Computed values

When AgVO3 (C2/m) is calculated with DFT-PBE, the mass per unit volume is 1.16 g/cm^3, the energy relative to the most stable decomposition products is 24 meV per atom and the atomization energy per atom is 5.13 eV atom⁻¹. Experiment gives AgVO3 (orthorhombic) a density of 5200 kg/m³.
We ran DFT-r2SCAN on NaYbW2O8 (I-4) (remark: the magnetic order is undecided) and found that its highest magnetic moment on any atom is 0.94 Bohr magnetons, its magnetisation μ_0M is 0.08 T and its ferromagnetic stabilization energy relative to the lowest competing magnetic order is 0.0 meV per magnetic atom.
We ran DFT-r2SCAN on LaCoGe (P4/nmm) and found that its bulk modulus K is 60 GPa.
We ran r²SCAN+rVV10 on Cr3O2F4 (P41212) and found that its V/N is 11 Å³ per atom.
We ran r²SCAN+U on Y2MgVO6 (P2_1/c) and found that its formation enthalpy is -3.4 eV atom⁻¹.
We ran DD-RSH-CAM with spin-orbit coupling on Li2ZnSiS4 (I-4) and found that its theoretical E_g is 5.3 eV. In the lab, Li2ZnSiS4 (orthorhombic) shows a band gap of 3.9 eV.
We ran DFT-PBE on BaZnSbH (P3m1) and found that its mass per unit volume is 5.68 g/cm^3, its energy relative to the most stable decomposition products is -105 meV per atom and its atomization energy per atom is 2.66 eV atom⁻¹.
When CdUO4 (Cmmm) is calculated with DFT-r2SCAN, the formation enthalpy is -2.7 eV atom⁻¹.
We ran DFT-r2SCAN on NaCoN (P4_2/mmc) and found that its formation enthalpy is 0.0 eV atom⁻¹.
We ran r²SCAN+rVV10 on KMo2Br7 (Cmcm) and found that its formation enthalpy is -1.0 eV atom⁻¹.
When PbIF (P4/nmm) is calculated with an optimally tuned hybrid with spin-orbit coupling, the theoretical E_g is 2.8 eV.
When SrMnSiTe4 (I-4) is calculated with DFT-PBEsol, the formation enthalpy is -0.5 eV atom⁻¹.
We ran DFT-PBE on BaZr(BO3)2 (R-3) and found that its total magnetic moment per atom is 0.0 μ_B/atom.
When Lu3NiPd2In3 (P-62m) is calculated with DFT-r2SCAN, the bulk modulus K is 101 GPa.
When LuAgTeSe (P2_12_12_1) is calculated with r²SCAN+D4, the theoretical E_g is 1.3 eV.
We ran DFT-r2SCAN on K3(CO3)F (R-3c) and found that its mass per unit volume is 2.55 g/cm^3, its energy relative to the most stable decomposition products is 3 meV per atom and its atomization energy per atom is 4.61 eV atom⁻¹.
We ran DFT-r2SCAN on Cs2EuAlO4 (I-4) (remark: the magnetic order is undecided) and found that its highest magnetic moment on any atom is 5.87 Bohr magnetons, its magnetisation μ_0M is 0.42 T and its ferromagnetic stabilization energy relative to the lowest competing magnetic order is 1 meV per magnetic atom.
We ran DD-r²SCANH with spin-orbit coupling on Ba2B6O11 (Fdd2) and found that its theoretical E_g is 9.3 eV.
We ran DFT-r2SCAN on ZrMn6Ga2Ge4 (P6/mmm) and found that its total magnetic moment per atom is 1.0 μ_B/atom.
We ran r²SCAN+rVV10 on Mn2CrTe3 (P6_322) and found that its total magnetic moment per atom is 0.7 μ_B/atom.
We ran HSEsol on rhombohedral AgBiSe2 (R-3m) and found that its theoretical E_g is 0.6 eV. Measurements on AgBiSe2 (P-3m1) find a band gap of 0.6 eV (at an unstated temperature).
When FeF3 (Pm-3m) is calculated with the filling of voids (a learned potential's choice of filling), the lithium atoms accommodated per host formula unit is 1.
When As2TeSe2 (R3m) is calculated with r²SCAN+rVV10, the mass per unit volume is 5.84 g/cm^3 and the atomization energy per atom is 2.88 eV atom⁻¹.
When KAsO3 (R-3) is calculated with DFT-r2SCAN, the V/N is 19 Å³ per atom. In the lab, KAsO3 (P21/c) shows a volume of 17.18 Å³/atom (100 K, diffraction).
When Os2VAl (Pm-3m) is calculated with DFT-r2SCAN, the shear modulus is 159 GPa and the modulus of elasticity in tension is 402 GPa.
When KCo4Se4 (I4/mmm) is calculated with DFT-r2SCAN, the total magnetic moment per atom is 0.0 μ_B/atom.
When KClF2 (I4/mcm) is calculated with DFT-HSE06, the theoretical E_g is 5.0 eV.
We ran DFT-r2SCAN on NaBa2BiH2 (Pnma) and found that its formation enthalpy is -0.7 eV atom⁻¹.
We ran DFT-PBE on Gd4Fe9Co5 (R-3m) and found that its total magnetic moment per atom is 0.1 μ_B/atom.
We ran DFT-r2SCAN on Cs3CoF5 (P-43m) and found that its shear modulus is 7 GPa and its modulus of elasticity in tension is 19 GPa.
We ran r²SCAN+U on Cu3FeF6 (P-31m) and found that its formation enthalpy is -1.7 eV atom⁻¹.
When KPd2O3 (R-3m) is calculated with DFT-HSE06, the theoretical minimum direct band gap is 2.10 eV.